Formula & Symmetry & System & measured & Method & Atomic volume [Å3/atom] \\
\hline
CFO3RbSr & No. 187 & biaxial ε_∥ = +2%, (10-10) plane & unstrained CFO3RbSr (P-6m2): volume = 16.65 Å³/atom (293 K, diffraction) & PBEsol & 16.8 \\
Cd3SSe4Zn2 & No. 44 & - & - & PBEsol & 25.0 \\
C2NVZr2 & No. 164 & - & - & MS2 & 11.3 \\
Al2BiSbTe4 & No. 10 & under 3 GPa pressure & - & r2SCAN & 26.7 \\
In3N2P & No. 157 & - & - & PBEsol & 18.4 \\
KNaAg2C4N4 & P2/m & at 6 GPa & - & PET-OMat-S (machine-learned potential) & 15.6 \\
CuPt2Ta & No. 139 & - & - & r2SCAN+SOC & 14.7 \\
Hg5SeTe4 & No. 44 & - & - & PBEsol & 33.3 \\
Mg3O4Zn & No. 156 & -1% [0001] uniaxial strain & - & BLYP & 12.6 \\
IrMo2 & No. 139 & - & - & PBEsol & 15.0 \\
GaHfNiPt & No. 187 & - & - & r2SCAN & 15.7 \\
Ti3W5 & No. 5 & - & - & r2SCAN & 15.9 \\
manganese aluminium boride MAB phase & No. 65 & biaxial ε_∥ = +2%, (001) plane & unstrained Mn2AlB2 (Cmmm): volume = 9.35 Å³/atom (diffraction) & HSEsol & 8.9 \\
CoCrFePb & No. 216 & - & - & r2SCAN & 14.2 \\
iron diphosphide & No. 71 & - & - & PBEsol & 12.4 \\
tin(IV) oxide & No. 4 & - & SnO2 (P42/mnm): volume = 11.91 Å³/atom (diffraction) & SevenNet-0 (machine-learned potential) & 22.2 \\
Al2As3B & No. 156 & under 4.5 GPa pressure & - & PET-OMat-S (machine-learned potential) & 19.4 \\
IrTi & No. 65 & - & IrTi (P4/mmm): volume = 15.21 Å³/atom (diffraction) & r2SCAN & 14.8 \\
C5PbSi4 & No. 44 & - & - & PBEsol & 11.6 \\
anatase titanium(IV) oxide & No. 141 & -0.8% [001] uniaxial strain & unstrained TiO2 (I41/amd): volume = 11.35 Å³/atom (298 K, diffraction) & PET-OMAD-S (machine-learned potential) & 11.3 \\
FeHfIrZn & No. 216 & - & - & r2SCAN & 15.1 \\
MoScV4 & No. 216 & - & - & PET-OMAD-S (machine-learned potential) & 14.6 \\
Al3MnRh2 & No. 123 & biaxial ε_∥ = -0.75%, (001) plane & - & SevenNet-0 (machine-learned potential) & 13.4 \\
AuPt4 & No. 87 & - & - & r2SCAN+D3(BJ) & 15.5 \\
MgS3Zn2 & No. 115 & - & - & PBEsol & 20.3 \\
Ba3La & No. 187 & - & - & PBEsol & 49.2 \\
C4NbV3 & No. 221 & - & - & r2SCAN & 9.6 \\
InAl5P6 & C222 & - & - & GFN1-xTB (tight binding) & 22.3 \\
TaS2 & R-3m & -2.4% uniaxial strain along [1-100] & unstrained TaS2 (Fmm2): volume = 35.06 Å³/atom (diffraction) & r2SCAN+D3(BJ) & 19.4 \\
WPt2 & I4/mmm & - & - & PBEsol & 15.3 \\
GeSnV6 & No. 200 & - & - & PBEsol & 13.9 \\
Bi2Ga2InP & No. 119 & - & - & r2SCAN & 29.6 \\